Simulation summary

| compound | symmetry | theory | volume [Å³/atom] | lab value |
|---|---|---|---|---|
| Sr21La6O26 | Immm | r²SCAN | 17.6 | - |
| GaCoV6 | P4/mmm, no. 123 | r²SCAN | 13.2 | - |
| C2/c ferrous metasilicate clinopyroxene | - | r2SCAN+U | 11.2 | FeSiO3 (Pbca): volume = 10.94 Å³/atom (diffraction) |
| Cu2La2O5 | Pbam, no. 55 | r²SCAN | 12.4 | volume = 12.53 Å³/atom (diffraction) |
| LuMgNi2 | Fm-3m | r²SCAN | 15.8 | - |
| HgLiRbTe2 | Pnma, no. 62 | HSE06+D3 | 29.7 | - |
| W2SeS3 | P-6m2, no. 187 | HSE06+D3 | 17.3 | - |
| Pt7Al3O6 | P-3m1 | r²SCAN | 11.8 | - |
| Bi3Y4O6F9 | Pc, no. 7 | r²SCAN | 13.9 | - |
| Co3P | Pnma | r²SCAN | 10.8 | - |
| SnInSb9 | R3m, no. 160 | r2SCAN+rVV10 | 29.9 | - |
| ZrHfB4 | P6/mmm, no. 191 | r²SCAN | 10.1 | - |